Compound & Space group & Case & Theory & Remark & Result & measured \\
\hline
monoclinic NbPt & P2/m & - & DFT (PBEsol) & - & V/N 16 A^3/atom & - \\
rhombohedral CoPd2PtTe6 & R-3 & - & MACE-MPA-0 (machine-learned potential) & without LO-TO splitting & ω_max(Γ) 181 cm^-1 & - \\
monoclinic BaCuMnTe3 & P21/m & at the lattice parameters of BaCuMnSe3 & DFT (r2SCAN) & doubtful: the run may have ended in a false, metastable or unconverged electronic or spin state & magnetic moment per atom 0.6 Bohr magnetons per atom & - \\
trigonal BaRhPO6 & P-31c & - & MACE-MPA-0 (machine-learned potential) & - & G_VRH 40.36 GPa; VRH Young's modulus 107.8 GPa; C11 203.2 GPa; C12 103.2 GPa; C13 53.06 GPa; C33 170.6 GPa & - \\
tetragonal antimony oxybromide & P4/nmm & ε_biax = +3% in the (001) plane & vdW-DF-cx & doubtful: it relaxed to a cell whose proportions differ from the given one's by over 8% & m_e* 0.44 m₀ & - \\
monoclinic zirconia & - & - & hybrid DFT (HSE06) & - & lattice parameter a 5.153 Å; b-axis length 5.202 Å; unit-cell edge length c 5.324 Å; mass density 5.816 g/cm3; nearest-neighbor distance averaged over all atoms 2.083 Å; β (conventional cell) 99.55 deg & a = 5.151, b = 5.212, c = 5.317 Å (high-resolution neutron powder diffraction, on the paper's own axes), density 5.7 g/cm³ (baddeleyite, specific gravity) \\
La8P3NS3 & R-3m & - & DFT (PBEsol) & - & near-Fermi-level density of states (DOS, window half-width ≈ 0.4 eV) 0.602 states/eV per atom & - \\
tetragonal PdIrSi2 & P4mm & - & MACE-MPA-0 (machine-learned potential) & - & E_form -0.5 eV per atom & - \\
CdZnSe2 & Amm2 & - & OFR2 & - & reflectivity R(λ = 589 nm) 31.86 %; RI at 589 nm 3.546; imaginary part of the refractive index at 589 nm 0.384; RI at 193 nm 2.044; imaginary part of the refractive index at 193 nm 2.243 & - \\
monoclinic lanthanum scandate & P2/c & at the lattice parameters of LaLuO3 & HISS & - & m_e* 1.23 m₀ & - \\
cubic YFe2 & Fd-3m & - & DFT (PBEsol) & - & magnetic moment per atom 1.0 Bohr magnetons per atom & saturation moment per atom 0.9667 μB (4.2 K, saturation magnetization) \\
orthorhombic lanthanum oxide & Pnma & ε_biax = +0.5% in the (100) plane & DFT (PBEsol) & - & hole effective mass m_h* harmonically averaged over directions 2.468 m₀; ΔE vs. the undeformed cell 0.342 meV/atom; average in-plane normal stress (+ tensile, − compressive) 0.887 GPa & - \\
hexagonal TiMnAs & P-62m & - & DFT-LDA & - & near-Fermi-level density of states (DOS, window half-width ≈ 0.2 eV) 0.767 states/eV per atom; spin polarization near E_F 6.38 %; maximum local spin moment 0.311 μ_B & - \\
tetragonal Fe4CoTl5 & P4/mmm & - & DFT (PBEsol) & - & V/N 17 A^3/atom & - \\
C28H22O2S4 & P21/c & at 2 GPa & rVV10 & - & m_e* 1.92 m₀ & - \\
Ca2HfTi3Ir4 & C222 & - & MACE-MPA-0 (machine-learned potential) & without LO-TO splitting & ω_max(Γ) 269 cm^-1 & - \\
tetragonal Sr2Y2O4IBr & P4mm & - & DFT (PBEsol) & - & V/N 21 A^3/atom & - \\
Li2HgGeS2Se2 & Fmm2 & +2% biaxial strain in the (001) plane & DSH & - & calculated E_g (direct) 2.509 eV & - \\
orthorhombic Nb2Cu5Al & Pmmm & at the lattice parameters of Nb2Ru5Al & DFT (r2SCAN) & - & nearest-neighbor distance averaged over all atoms 2.668 Å; ⟨d⟩ from the Cu site to its 12 NNs 2.763 Å & - \\
orthorhombic Al2GaP2As & Imm2 & - & GFN1-xTB (tight binding) & - & V/N 22 A^3/atom & - \\
orthorhombic W2Ru3IrCo2 & Pmm2 & - & DFT-LDA & - & near-Fermi-level density of states (DOS, window half-width ≈ 0.2 eV) 0.762 states/eV per atom & - \\
tetragonal ZnCd2S2Se & I4mm & - & PBEsol+D3(BJ) & - & near-Fermi-level density of states (DOS, window half-width ≈ 0.2 eV) 0.171 states/eV per atom & - \\
cubic EuPt4Ag & F-43m & - & DFT (PBEsol) & not the ground state & E_form -0.6 eV per atom & - \\
monoclinic Ag2HgGeSe3Te & Cm & - & PET-OMat-S (machine-learned potential) & - & E_form -0.2 eV per atom & - \\
monoclinic Sr2PbB3P3O15 & C2 & +3% strain along [100], no Poisson relaxation & DFT (r2SCAN) & - & nearest-neighbor distance averaged over all atoms 1.623 Å; shortest center-to-vertex distance in the B coordination polyhedron 1.433 Å; longest center-to-vertex distance in the B coordination polyhedron 1.527 Å & - \\
tetragonal vanadium(III) oxyfluoride & P41212 & - & DFT (PBEsol) & - & near-Fermi-level density of states (DOS, window half-width ≈ 0.4 eV) 0.642 states/eV per atom; spin polarization near E_F 99.98 %; G_VRH 57.15 GPa; VRH Young's modulus 153.8 GPa; C11 186.1 GPa; C12 143.1 GPa & - \\
alpha-bismuth & - & ε_biax = -1% in the (10-10) plane & rev-vdW-DF2 & - & near-Fermi-level density of states (DOS, window half-width ≈ 0.2 eV) 0.112 states/eV per atom & - \\
MgZrF6 & P4/mmm & - & DFT-LDA & - & V/N 16 A^3/atom & - \\
Ag2CaSiSSe3 & Cm & - & PBEsol+SOC & - & calculated E_g 1.2 eV & - \\
tetragonal Na2UF8 & I4/mmm & ε_biax = +3.6% in the (001) plane & hybrid DFT (HSE06) & - & V/N 16 A^3/atom & - \\
cubic BaNi4InO7 & F-43m & spin arrangement: tetrahedral & DFT (PBEsol) & - & magnetic moment per atom 0.0 Bohr magnetons per atom & - \\
orthorhombic TiBr2Cl & Amm2 & biaxially strained by +1% in the (100) plane, cell otherwise fixed & PBEsol+DMFT & - & highest long-lived on-site d-electron moment in the paramagnetic (PM) phase 0.515 μ_B; max. instantaneous d moment 1.431 μ_B; quasiparticle mass enhancement 1.647 & - \\